Computed values

SnGe2Te3 in P-3m1, -1% isotropic strain within the (0001) plane
functional: DFT (PBEsol)
average volume per atom: 27.0 Å3/atom

Ba3HfSn2O9 in P4/mmm, uniaxially strained by +0.5% along [110]
functional: PET-MAD-S 1.6 (machine-learned potential)
average volume per atom: 14.3 Å3/atom

TiGe2O6 in C2, +1.5% isotropic strain within the (001) plane
functional: PET-MAD-S 1.6 (machine-learned potential)
average volume per atom: 15.6 Å3/atom

W2MoN3 in Amm2, +3% isotropic strain within the (010) plane
functional: MACE-MPA-0 (machine-learned potential)
average volume per atom: 10.2 Å3/atom

SnBiSbTe4 in I-4m2
functional: DFT-LDA
average volume per atom: 33.5 Å3/atom

Nb3CrCN2 in I4mm, at 6 GPa
functional: AM05
average volume per atom: 11.2 Å3/atom

HfTa3Si4 in Pmmm
functional: DFT (PBEsol)
average volume per atom: 15.8 Å3/atom

BaCa2F6 in P-3m1, P-3m1 order with 17% unlike pairs
functional: PET-MAD-S 1.6+D3(BJ) (machine-learned potential)
average volume per atom: 15.4 Å3/atom

Hf5SiN8 in I-4, at 2 GPa
functional: PET-MAD-S 1.6 (machine-learned potential)
average volume per atom: 12.6 Å3/atom

Bi2CuSn in Pm
functional: PET-MAD-S 1.6 (machine-learned potential)
average volume per atom: 26.2 Å3/atom

Si2C3 in I-4m2, uniaxially strained by -2.4% along [001]
functional: r2SCAN meta-GGA
average volume per atom: 9.3 Å3/atom

face-centered cubic platinum
functional: DFT-LDA
average volume per atom: 14.7 Å3/atom
observed: volume = 15.09 Å³/atom (diffraction)

WCrB8 in C2/m, +2.4% biaxial strain in the (001) plane
functional: DFT (PBE)
average volume per atom: 8.4 Å3/atom

Fe2Pd3 in I4/mmm
functional: EAM (force field)
remark: doubtful: it relaxed to a cell whose proportions differ from the given one's by over 8%
average volume per atom: 13.5 Å3/atom

InFe3O6 in R3
functional: DFT (PBEsol)
average volume per atom: 10.4 Å3/atom

zinc-blende SiGe
functional: PET-MAD-S 1.6 (machine-learned potential)
average volume per atom: 21.4 Å3/atom

Na5LiTe6 in P-62m
functional: PET-OMat-S (machine-learned potential)
average volume per atom: 32.3 Å3/atom

Cr3SnO8 in C2/m, +0.75% isotropic strain within the (001) plane
functional: DFT-LDA
average volume per atom: 9.8 Å3/atom

LiC in Immm, +3% uniaxial strain along [001]
functional: DFT (PBE)
average volume per atom: 12.1 Å3/atom
observed: unstrained LiC (Immm): volume = 11.99 Å³/atom (diffraction)

2H-tungsten diselenide, +3% isotropic strain within the (0001) plane
functional: DFT-LDA
average volume per atom: 20.4 Å3/atom
observed: unstrained WSe2 (P63/mmc): volume = 20.26 Å³/atom (diffraction)

Y2SiWO8 in I-4
functional: DFT (PBEsol)
average volume per atom: 11.5 Å3/atom

Tl5MnO4 in Pmn2_1
functional: PBE+U
average volume per atom: 26.1 Å3/atom

Ge7Se6Te in C2/m, at 3 GPa
functional: DFT-LDA
average volume per atom: 20.8 Å3/atom

In6AlAs4Sb3 in Imm2, +0.5% biaxial strain in the (001) plane
functional: SevenNet-l3i5+D3(BJ) (machine-learned potential)
average volume per atom: 30.5 Å3/atom

Zn5SSe3Te in Imm2, -1.5% isotropic strain within the (001) plane
functional: DFT-LDA
average volume per atom: 22.3 Å3/atom

ZrTi3O8 in P-4m2, +2.4% isotropic strain within the (001) plane
functional: PET-MAD-S 1.6+D3(BJ) (machine-learned potential)
average volume per atom: 12.2 Å3/atom

CsO (cesium peroxide) in Immm, at 1 GPa
functional: MACE-MPA-0 (machine-learned potential)
average volume per atom: 27.1 Å3/atom
observed: CsO (Immm) at ambient pressure: volume = 26.11 Å³/atom (diffraction)

BiAlO3 in R3m, +0.5% isotropic strain within the (0001) plane
functional: DFT-LDA
average volume per atom: 10.7 Å3/atom

SnGe3Se2S2 in Pm, +1.5% isotropic strain within the (001) plane
functional: rev-vdW-DF2
average volume per atom: 23.7 Å3/atom

W8SiCN6 in Fmm2
functional: DFT (PBEsol)
average volume per atom: 10.8 Å3/atom

InGa3Te4 in P3m1, -0.8% biaxial strain in the (0001) plane
functional: PET-OMAD-S+D3(BJ) (machine-learned potential)
average volume per atom: 28.6 Å3/atom

Cd2Hg5Te7 in R3m
functional: r2SCAN meta-GGA
average volume per atom: 35.5 Å3/atom